{"formula": "ordered YTa0.5Nb0.5Se4", "sg": "C2", "xc": "DFT (r2SCAN)", "calculated density [g cm⁻³]": 6.011, "average distance from each atom to its closest neighbor [Å]": 2.571, "lattice parameter a [Å]": 8.180, "b-axis lattice constant [Å]": 14.17, "length of lattice vector c [Å]": 6.426, "conventional-cell β [deg]": 126.5}
{"formula": "O1 Zn1", "sg": "I4cm", "case": "-4.5% biaxial strain parallel to (110)", "xc": "DFT (PBEsol)", "ΔE vs. the undeformed cell [meV/atom]": 40.93, "mean in-plane normal stress in the tension-positive convention [GPa]": -10.47}
{"formula": "ScInO", "sg": "R-3m", "xc": "hybrid DFT (HSE06)", "formation enthalpy [eV per atom]": -2.15}
{"formula": "Al1 Ga2 N1 P2", "sg": "Imm2", "case": "P = 8 GPa", "xc": "PET-OMat-S (machine-learned potential)", "volume per atom [Å³ per atom]": 15.9}
{"formula": "Br2 Cs1 In1", "sg": "R-3m", "case": "+0.75% biaxial strain parallel to (0001)", "xc": "CHGNet 0.3.0 (machine-learned potential)", "ΔE vs. the undeformed cell [meV/atom]": 0.097, "mean in-plane normal stress in the tension-positive convention [GPa]": 0.042}
{"formula": "Ga3 Si2 Sr3 Zn1", "sg": "P-62m", "xc": "DFT (PBEsol)", "remark": "without LO-TO splitting", "highest phonon wavenumber at q = 0 (without LO–TO splitting) [cm^-1]": 249}
{"formula": "half-Heusler TiPtGe", "sg": "F-43m", "case": "-3% biaxial strain in the (110) plane", "xc": "DFT (PBEsol)", "total (electronic + ionic) dielectric constant": 23.4}
{"formula": "F1 Ge1 H6 N1", "sg": "R3m", "xc": "HSE06+D3", "calculated energy gap [eV]": 6.48}
{"formula": "Ba2 Li1 Nb1 O6", "sg": "Fm-3m", "xc": "r2SCAN+rVV10", "remark": "doubtful: a missing or small moment may come from starting with too little spin, or none", "DOS within ~0.2 eV of E_F [states/eV per atom]": 1.226}
{"formula": "Ag1 Ba1 Se3 Y1", "sg": "Cmcm", "xc": "r2SCAN+D3(BJ)", "volume per atom [Å³ per atom]": 26.6, "measured": "volume = 26.36 Å³/atom (diffraction)"}
{"formula": "BaSr2MgO", "sg": "P4/mmm", "xc": "hybrid DFT (HSE06)", "remark": "doubtful: the cell and its end members may not have kept one structure", "E_mix (ref. Ba3MgO and Sr3MgO, both Pm-3m) [meV/atom]": -1.358}
{"formula": "Mo1 N2 Zn1", "sg": "P6_3/mmc", "case": "-0.75% biaxial strain parallel to (10-10)", "xc": "TM", "volume per atom [Å³ per atom]": 9.7}
{"formula": "ordered CuIn0.5Al0.5Se0.5S1.5", "sg": "P1", "xc": "r2SCAN+D3(BJ)-ATM", "volume per atom [Å³ per atom]": 20.3}
{"formula": "Ag1 Al1 Te4 Zn2", "sg": "I-42m", "xc": "hybrid DFT (HSE06)", "C13 [GPa]": 38.00, "C33 [GPa]": 64.56, "C44 [GPa]": 28.27, "ν_H": 0.304, "polycrystalline longitudinal sound velocity [km s⁻¹]": 3.726, "shear sound speed (polycrystalline) [km s⁻¹]": 1.977}
{"formula": "Ge2 V1", "sg": "I4/mmm", "xc": "HSE12s+SOC", "remark": "without LO-TO splitting", "highest phonon wavenumber at q = 0 (without LO–TO splitting) [cm^-1]": 262}
{"formula": "Cu3 P1 Se4", "sg": "P-43m", "case": "-0.5% biaxial strain parallel to (001)", "xc": "DFT (LDA)", "DOS within ~0.2 eV of E_F [states/eV per atom]": 0.368}
{"formula": "Ag1 Ca1 La1 Zn1", "sg": "P4mm", "xc": "DFT (r2SCAN)", "volume per atom [Å³ per atom]": 25.9}
{"formula": "C1 N1 V1 Zr1", "sg": "R3m", "xc": "PET-OMat-S (machine-learned potential)", "C44 [GPa]": 145.7, "ν_H": 0.263, "polycrystalline longitudinal sound velocity [km s⁻¹]": 8.229, "shear sound speed (polycrystalline) [km s⁻¹]": 4.668, "Debye temperature from elastic constants [K]": 700.2}
{"formula": "ordered HfTa0.5Nb0.5Ge", "sg": "P-4m2", "xc": "DFT (PBEsol)", "remark": "without LO-TO splitting", "highest phonon wavenumber at q = 0 (without LO–TO splitting) [cm^-1]": 277}
{"formula": "Fe1 Ni4 Pd1", "sg": "F-43m", "xc": "hybrid DFT (HSE06)", "remark": "doubtful", "net spin moment [μB per atom]": 1.06}
{"formula": "In1 Pd2", "sg": "Fd-3m", "xc": "DFT (PBEsol)", "K_0 [GPa]": 137}
{"formula": "B2 KH", "xc": "AFQMC", "cohesive energy E_c [eV per atom]": 1.825, "measured": "KH (Fm-3m): cohesive energy = 88 kcal/mol (atomization energy per formula unit)"}
{"formula": "Au4 Ca1 Li4 Y3", "sg": "Cm", "xc": "DFT (r2SCAN)", "mean interatomic distance between calcium and its 12 nearest neighbouring atoms [Å]": 3.189, "mean interatomic distance between yttrium and its 12 nearest neighbouring atoms [Å]": 3.194}
{"formula": "Au4Ag3", "sg": "I4/mmm", "xc": "DFT (r2SCAN)", "volume per atom [Å³ per atom]": 17.4}
{"formula": "Al2 Ba1 S4", "sg": "I422", "xc": "DFT (PBEsol)", "remark": "without LO-TO splitting", "highest phonon wavenumber at q = 0 (without LO–TO splitting) [cm^-1]": 505}
{"formula": "B1 C1 Hf1 Zr2", "sg": "C2/c", "xc": "DFT (r2SCAN)", "calculated density [g cm⁻³]": 7.879, "average distance from each atom to its closest neighbor [Å]": 2.330, "lattice parameter a [Å]": 5.857, "b-axis lattice constant [Å]": 10.03, "length of lattice vector c [Å]": 5.836, "conventional-cell β [deg]": 109.3}
{"formula": "V4CN", "sg": "P-3m1", "case": "on the lattice of Ta4CN", "xc": "AM05", "DOS within ~0.2 eV of E_F [states/eV per atom]": 0.876}
{"formula": "ordered Hg0.25Zn0.75S0.5Se0.5", "sg": "Amm2", "xc": "DD-RSH-CAM", "calculated energy gap [eV]": 1.99}
{"formula": "Al4N2PAs", "sg": "P3m1", "xc": "r2SCAN+SOC", "DOS within ~0.2 eV of E_F [states/eV per atom]": 0.044}
{"formula": "As1 Ca1 Li1", "sg": "I4/mmm", "xc": "DFT (r2SCAN)", "DOS within ~0.2 eV of E_F [states/eV per atom]": 0.083}
{"formula": "LaIrP", "sg": "P63/mmc", "xc": "hybrid DFT (HSE06)", "remark": "doubtful: the average over energy may be far from the value at the Fermi level itself, and can even change the other way", "DOS within ~0.2 eV of E_F [states/eV per atom]": 0.696}
{"formula": "KRbAuBr3Cl", "sg": "Pm", "xc": "hybrid DFT (HSE06)", "DOS within ~0.2 eV of E_F [states/eV per atom]": 0.396}